At the MACE-MPA-0 (machine-learned potential) level, neutral V_{S} (site 1 of 6) in ZrMoS3Te in P3m1, #156 (36 atoms per supercell, pure elements as reference) (remark: doubtful: it includes the strain energy of another functional's geometry) shows a formation energy E_f of 2.92 eV.
According to RPBE, neutral Ge_{Te} (site 3 of 4) in Sn4GeSeTe4 in Cm, #8 (30-site supercell) has a total magnetization of the cell of 0.000 μ_B and a maximum local spin moment of 0.000 μ_B.
According to PET-OMat-S (machine-learned potential), Y2Ga3Al3N8 in Pm, #6 has a bulk modulus B_0 of 147 GPa.
At the PW91 level, pyrite-type zinc disulfide(001) (9.0-Å-thick slab) shows a theoretical band-gap energy of 1.43 eV. Experiment gives bulk ZnS2 (Pa-3) a band gap of 2.7 eV.
According to GGA-PBE, the (100) surface of CaFeCoAs2 in I-4m2 (3.9 Å film) (remark: doubtful) has an E_vac − E_F of 4.54 eV.
According to GGA-PBEsol, NiP2O6 in P-31m (remark: not the ground state) has a lattice parameter a of 4.484 Å, a unit cell dimension c of 4.358 Å, a calculated density of 4.741 g cm⁻³, an average nearest-neighbour interatomic distance of 1.744 Å and a minimum interatomic distance of 1.703 Å.
At the GGA-PBE level, Pb_{Al} in ordered Ga1.5Al0.5O3 in R3, #146 (substituted fraction x = 1/4) shows a maximum local spin moment of 0.231 μ_B.
According to MS2, Ru9Hg3B2C in P-3m1 has a D(E) averaged from about 0.4 eV below to about 0.4 eV above E_F of 0.711 states/eV per atom, a spin polarization near the Fermi level of -1.96 % and a maximum local spin moment of 0.600 μ_B.
According to PBE+D3(BJ), a sheet of MoSTe in Cm (2 layers) (remark: doubtful) has an ionization energy of 4.49 eV.
At the WC level, ordered Sc0.8In0.2N(110) in I4/mmm, #139 (6.8-Å-thick slab) shows an electron affinity of 2.69 eV.
At the GFN1-xTB (tight binding) level, ordered Sn0.5Ge0.5 in F-43m, #216 shows an atomic volume of 28.3 A^3/atom.
At the LAK level, rutile-type silica(100) (12.6-Å-thick slab) shows an ionization energy of 9.07 eV. When SiO2 (amorphous) is measured, the ionisation energy is 9.4 eV.
At the r²SCAN level, LiNbO3-type lithium tantalate shows an atomic volume of 10.5 A^3/atom. In experiments on it, the volume is 10.56 Å³/atom (diffraction).
At the PBE+D3(BJ) level, Hg substituting for Al in AlAsN2O in Cc (1 in 6) (remark: doubtful: it includes the strain energy of another functional's geometry) shows an energy of substitution of 7.48 eV.
At the GGA-PBEsol level, Hg2AsI(11-20) in R3m, #160 (4.5-Å-thick slab) shows an electron affinity of 3.66 eV.
According to MACE-MPA-0 (machine-learned potential), TaVN2 in Cm, #8 has a ΔE_f of -0.91 eV atom⁻¹.